Calculated properties

1. rhombohedral Bi2Te3 (R-3m): the RPA on the volume (on r2SCAN's orbitals) V_0 (RPA) 34.34 Å^3/atom [observed: volume = 33.95 Å³/atom (diffraction)]